Computed values

According to vdW-DF, InGaNAs [P3m1] (+1% biaxial strain in the (0001) plane) has a calculated bandgap of 0.00 eV.

According to HSE06@PBE, BaAl₂ZrO₆ [P4/mmm] has a calculated bandgap of 3.59 eV.

At the LDA level, Fe [I4/mmm] (+2.4% biaxial strain in the (001) plane) shows a calculated bandgap of 0.00 eV. In the lab, unstrained Fe (Im-3m) shows a band gap of 0 eV (a metal, no gap).

According to GLLB-SC, Pb₂TiHfO₆ [P4/mmm] (at 8 GPa) has a calculated bandgap of 3.19 eV.

According to HSE, 1T-HfS₂ [P3̄m1] (+3% biaxial strain in the (0001) plane, other dimensions held) has a calculated bandgap of 1.98 eV. When unstrained HfS2 (P-3m1) is measured, the band gap is 2.0 eV (indirect).

At the PBEsol0 level, tetragonal BaTiO₃ shows a calculated bandgap of 3.91 eV. Experimentally, BaTiO3 (P4mm) has a band gap of 3.05 eV (approximate value).

According to r²SCAN, VN [P63/mmc] (+1% biaxial strain in the (0001) plane) has a calculated bandgap of 0.00 eV. Experiment gives unstrained VN (NaCl type, Fm-3m) a band gap of 0 eV (a metal, no gap).

According to HSE06@PBE, SnSi₅C₆ [P3m1] (-1.5% uniaxial strain along [11-20]) has a calculated bandgap of 1.37 eV.

According to r²SCAN, an ultrathin sheet of Sb₂Se₂Te (+0.75% uniaxial strain in its plane, at right angles to a shortest lattice vector) has a calculated bandgap of 0.96 eV.

At the HSE level, BaCd2P2 [P-3m1] (+1.6% biaxial strain in the (0001) plane) shows a calculated bandgap of 1.09 eV. As measured, unstrained BaCd2P2 (P-3m1) has a band gap of 1.46 eV (powder, photoluminescence).

At the vdW-DF2 level, K₅NaS₃ [P6̄2m] (on the lattice of K5NaSe3) shows a calculated bandgap of 0.89 eV.

At the GW (G0W0@PBE) level, CdMg₂N₂ [P3̄m1] shows a calculated bandgap of 0.76 eV.

According to HSEsol, YLaSi₂O₇ [C2] has a calculated bandgap of 6.38 eV.

At the HSE level, Cd₄STe₂Se [Pmm2] shows a calculated bandgap of 1.03 eV.

According to GGA-PBEsol, RbNaS [P4/nmm] has a calculated bandgap of 2.35 eV.

At the PBE0@PBE level, AlB₇N₈ [Cm] shows a calculated bandgap of 5.71 eV.

According to GGA-PBE, In2AsP [P-4m2] (+2.4% biaxial strain in the (001) plane) has a calculated bandgap of 0.00 eV.

According to optB86b-vdW, NbSSe [P3̄m1] has a calculated bandgap of 0.00 eV.

According to HSE06@PBE, TaSbO₅ [Pm] (+0.8% biaxial strain in the (100) plane) has a calculated bandgap of 3.15 eV.

According to LDA, ordered Mg₀.₅Hg₀.₅I₂ [P4̄m2] has a calculated bandgap of 1.54 eV.

At the LDA level, β-CuBr [P6₃mc] shows a calculated bandgap of 0.48 eV. When CuBr (F-43m) is measured, the band gap is 3.08 eV.

According to GW (G0W0@PBE), PbB₂SnO₆ [R3̄] has a calculated bandgap of 5.34 eV.

At the HSE06@PBE level, an ultrathin sheet of PbBr₂ shows a calculated bandgap of 3.56 eV.

According to HSE, Cd₂Ge₂N₃Br₃ [R3] has a calculated bandgap of 0.64 eV.